Simulation summary

formula  symmetry  theory  average volume per atom [Å³ per atom]  lab value
Au₂CuLa₂  Immm  r²SCAN  24  -
palmierite-type Nb₂Ba₃O₈  -  r²SCAN  17  volume = 17.29 Å³/atom (diffraction)
V₂In₂O₇  C2/m  r2SCAN+U  13  -
fergusonite LaNbO4  C2/c  r²SCAN  14  volume = 13.95 Å³/atom (diffraction)
Co₃La₈  R3̄  r²SCAN  31  -
VCrLaCaO₆  Pc  r²SCAN  11  -
Ga₇AgCa₂  P4̄m2  r²SCAN  20  -
rock-salt BaO  Fm-3m  r²SCAN  21  -